Computed values

HSE run on Mg3MoN4 (I-42m) finished: theoretical E_gap = 3.72 eV
TASK run on ZnGe2B12 (Pnma) finished: theoretical E_gap = 1.75 eV
r2SCAN+rVV10 run on NaW2SbO8 (P1) finished: theoretical E_gap = 3.11 eV
DD-RSH-CAM run on LiAl3P2S2 (P-4m2) finished: theoretical E_gap = 3.39 eV
r²SCAN run on PaTa2B3O12 (I4_1/amd) finished: theoretical E_gap = 3.47 eV
r²SCAN run on CdSc2O4 (Cmcm) finished: theoretical E_gap = 3.67 eV
DD-r2SCANH with spin-orbit coupling run on As4S3 (R3m) finished: theoretical E_gap = 3.04 eV
HSEsol run on PbBi2S4 (Pnma) finished: theoretical E_gap = 1.43 eV
HSE run on SrPt (P6_3/mmc) finished: theoretical E_gap = 0.00 eV
r2SCAN+rVV10 run on rhombohedral perovskite cesium germanium chloride finished: theoretical E_gap = 1.99 eV
r²SCAN run on Sc4Zr2Si6O19N2 (C2/m) finished: theoretical E_gap = 3.10 eV
HSEsol run on MgZn2As2 (P42/nmc), no spin finished: theoretical E_gap = 0.92 eV
r2SCANh run on KPaO3 (R-3c) finished: theoretical E_gap = 4.48 eV
r2SCAN+rVV10 run on BiHg2TaF6 (C2/m) finished: theoretical E_gap = 0.00 eV
HSE run on KBaBiUO7 (Imma) finished: theoretical E_gap = 2.67 eV
HSE run on CuCdPtTiO6 (P222_1) finished: theoretical E_gap = 2.49 eV
HSE run on Au3TaSe4 (P-43m) finished: theoretical E_gap = 1.29 eV
HSE run on Cd3ZnSn4As8 (P-4) finished: theoretical E_gap = 0.22 eV
HSE run on In6MoO12 (R-3) finished: theoretical E_gap = 3.15 eV
HSE run on LiMg6CoTa4O18 (P3) finished: theoretical E_gap = 4.13 eV
HSE run on AgIn5Te8 (P-42m) finished: theoretical E_gap = 1.09 eV; vs lab value: band gap = 1.11 eV (optical)
B3LYP run on BaAu2O4 (I4_1/a) finished: theoretical E_gap = 3.34 eV
r²SCAN run on Sc2Nb2C3 (P4/mmm) finished: theoretical E_gap = 0.00 eV
HSE run on KYTe2 (R-3m) finished: theoretical E_gap = 1.98 eV
r²SCAN run on Nd3GeS2 (Immm) (remark: 4f levels left out) finished: theoretical E_gap = 0.00 eV
HSE06+D3 run on Cd2AuGaTe4 (I-42m) finished: theoretical E_gap = 1.02 eV
DD-r2SCANH with spin-orbit coupling run on hafnium oxide (Pbcn) finished: theoretical E_gap = 7.37 eV; vs lab value: HfO2 (monoclinic, P21/c): band gap = 6.0 eV (approximate)
r²SCAN run on CsHgSb (I4/mmm) finished: theoretical E_gap = 0.57 eV
HSE run on lanthanum borate (Cc) finished: theoretical E_gap = 6.17 eV
r²SCAN run on AgBi3O6 (P2_1/c) finished: theoretical E_gap = 1.53 eV
HSE run on Hg2CdZnSeS3 (P1) finished: theoretical E_gap = 1.26 eV
r2SCAN+rVV10 run on praseodymium oxytelluride (I4/mmm) (remark: 4f levels left out) finished: theoretical E_gap = 2.05 eV; vs lab value: band gap = 2.6 eV (powder, diffuse reflectance)